formula, space group, system, functional, remark, result, measured
trigonal ordered HfSe1.75Te0.25, P3m1, -1.5% biaxial strain in the (0001) plane, rVV10, -, D(E) averaged from about 0.4 eV below to about 0.4 eV above EF 0.188 states/eV per atom; energy difference ΔE with respect to the unstrained lattice 4.644 meV per atom; direction-averaged in-plane stress σip (positive for tension) -1.812 GPa, -
trigonal Ge3 S4 Te2, P3m1, -, HSE06+D3(BJ), -, D(E) averaged from about 0.2 eV below to about 0.2 eV above EF 0.364 states/eV per atom, -
tetragonal Ge1 O7 Sr3 Ti1, I4mm, -, HSEsol, -, computed VBM–CBM gap 3.47 eV, -
triclinic ordered Al0.5Ga0.5PTe2Se2, P1, +1% uniaxial strain along [100], HSE06 hybrid DFT, -, cell length a 6.616 angstrom; lattice constant b 6.585 angstrom; c-axis length 8.608 angstrom; ρ 4.396 g/cm^3; average nearest-neighbor distance 2.338 angstrom; minimum distance from Se to its nearest neighbors 2.215 angstrom, -
tetragonal Fe3 Mn1 Ni12, P4/mmm, -, DFT (PBEsol), -, average volume per atom 10.7 Å3/atom, -
orthorhombic Co6 Hf1 Si6 Ta1 Ti1, Fmm2, -, HSE03, -, average volume per atom 12.6 Å3/atom, -
cubic Ir1 Sr2, Fm-3m, -, r2SCAN meta-GGA, -, reflectance at 589 nm 37.94 %; index of refraction n for 589 nm light 2.004; Im(ñ) at 589 nm 1.973; index of refraction n for 193 nm light 1.416; Im(ñ) at 193 nm 1.713, -
cubic BaNbO3, -, at 12 GPa, vdW-DF3-opt2, -, average volume per atom 13.0 Å3/atom, BaNbO3 (Pm-3m) at ambient pressure: volume 13.18 Å³/atom (diffraction)
TiNiGe4, F222, -, r2SCAN+rVV10, -, computed VBM–CBM gap 0.00 eV, -
trigonal Ir1 Ni2 Si4 V2, P3m1, +2% uniaxial strain along [0001], DFT (PBEsol), -, mean lateral strain ε_lat -0.694 %, -
monoclinic Fe2 Mn6 Pd1, C2/m, -, optB88-vdW, not the ground state; doubtful, D(E) averaged from about 0.2 eV below to about 0.2 eV above EF 1.253 states/eV per atom; spin polarization P close to the Fermi level 1.29 %; max. atomic spin moment ms 1.908 μ_B, -
cubic Co1 Cr3, Pm-3n, "+1.6% uniaxial strain along [001], other dimensions held", DFT-LDA, doubtful, "magnetocrystalline anisotropy energy (MAE, easy axis positive) -0.003 meV per atom; magnetocrystalline anisotropy constant K (K > 0 for an easy axis) -0.048 MJ/m³; orbital magnetic moment of the most magnetic element 0.022 μ_B; energy difference ΔE with respect to the unstrained lattice 4.285 meV per atom; applied uniaxial stress (σ > 0 for tension) 8.058 GPa", -
orthorhombic Cl3 Cs2 F2 Zn1, Amm2, -0.5% uniaxial strain along [010], DFT (PBEsol), -, average volume per atom 26.0 Å3/atom, -
trigonal ordered In0.25Al0.75P0.75As0.25, P3m1, -, SCAN+rVV10, -, average volume per atom 22.1 Å3/atom, -
rhombohedral Ba1 Ca2 Cu2 Ga2, R-3m, -, DFT (PBEsol), -, average volume per atom 25.8 Å3/atom, -
tetragonal Fe1 Tl3, P42/mnm, -, AM05, -, computed VBM–CBM gap 0.00 eV, -
MnS, P63mc, on the lattice of MgS, HSE06 hybrid DFT, -, magnetic moment 2.50 μB/atom, -
trigonal C7 Ge8 Sn1, P3m1, -, r2SCAN+rVV10, -, cell length a 3.128 angstrom; c-axis length 27.28 angstrom; ρ 5.631 g/cm^3; average nearest-neighbor distance 1.984 angstrom, -
monoclinic ordered Mg0.2Cd0.4Zn0.4O, Cm, -, DFT-LDA, -, hole conductivity effective mass (directional harmonic mean) 0.267 m_e, -
monoclinic Ge5 Hf1 Rh10, Pm, -, r2SCAN meta-GGA, -, average volume per atom 14.3 Å3/atom, -
Pt2CuAl4, R-3m, -, mBEEF, -, D(E) averaged from about 0.2 eV below to about 0.2 eV above EF 0.299 states/eV per atom, -
triclinic C48H20Cl4, P-1, at 2 GPa, DD-r2SCANH, -, computed smallest valence-to-conduction band gap at the same k-point 3.253 eV, -
rhombohedral Li1 O3 Sb1, R-3c, -, r2SCAN meta-GGA, -, computed VBM–CBM gap 2.81 eV, -
Sc4RuPd2Zn, R-3m, -, HSEsol, -, average volume per atom 17.2 Å3/atom, -